DFT results

Crystal & Space group & Method & Remark & Formation enthalpy [eV per atom] & lab value \\
\hline
Cs4Na2AsP & P-6m2 & DFT (PBEsol) & - & -0.30 & - \\
IrCuAl6 & P4/mmm & hybrid DFT (HSE06) & doubtful: it includes the strain energy of another functional's geometry & -0.31 & - \\
AlRh & P4/mmm, no. 123 & DFT (r2SCAN) & - & -1.17 & AlRh (Pm-3m): formation enthalpy = -212.7 kJ/mol (powder, direct synthesis calorimetry) \\
CaPdTe & F-43m & DFT (r2SCAN) & - & -1.19 & - \\
Al2Ga2In3Sb7 & I-4m2, no. 119 & DFT (r2SCAN) & - & -0.23 & - \\
MoRuAg & I4mm & LAK & - & 0.36 & - \\
Cu4Ni & I4/m, no. 87 & PET-OMat-S (machine-learned potential) & - & 0.00 & - \\
RbNaTe & P4/nmm & SevenNet-0 (machine-learned potential) & doubtful: it relaxed to a cell whose proportions differ from the given one's by over 8% & -1.03 & - \\
ZrTe2S & P21/m & HSE06+D3(BJ) & - & -1.08 & - \\
AgAl2MgSr & Imm2, no. 44 & DFT (r2SCAN) & - & -0.25 & - \\
TaTi2Zr & Fm-3m, no. 225 & RPA@r2SCAN & - & 0.15 & - \\
Pb4SSeTe4 & P2/m, no. 10 & rVV10 & - & -0.24 & - \\
AlB2Ga2N5 & R3m, no. 160 & PET-OMat-S (machine-learned potential) & - & -0.65 & - \\
K2Na2O4Pb & C2/m, no. 12 & DFT (PBEsol) & - & -1.27 & - \\
FeP2RhSr & I-4m2, no. 119 & LAK & - & -0.71 & - \\
MoRu2Zr3 & P4/mmm, no. 123 & LAK & doubtful: it includes the strain energy of another functional's geometry & -0.45 & - \\
Cs3Pd2RbTe4 & C2, no. 5 & DFT (PBEsol) & - & -0.81 & - \\
CuPtW & P-6m2, no. 187 & DFT (r2SCAN) & - & -0.05 & - \\
Au3Mg2Sc2Zn & P-4m2, no. 115 & DFT (PBEsol) & - & -0.66 & - \\
HfNb3S8 & C2/m, no. 12 & rVV10 & - & -1.26 & - \\
NbSi2Ti & Pmc21, no. 26 & optB86b-vdW & doubtful: it includes the strain energy of another functional's geometry & -0.67 & - \\
BaCaPd4Zn4 & Cmmm, no. 65 & MACE-MPA-0 (machine-learned potential) & - & -0.52 & - \\
Co4NbNi & F-43m, no. 216 & hybrid DFT (HSE06) & - & -0.02 & - \\
AlSb6Y5 & R3, no. 146 & DFT (PBEsol) & - & -0.69 & - \\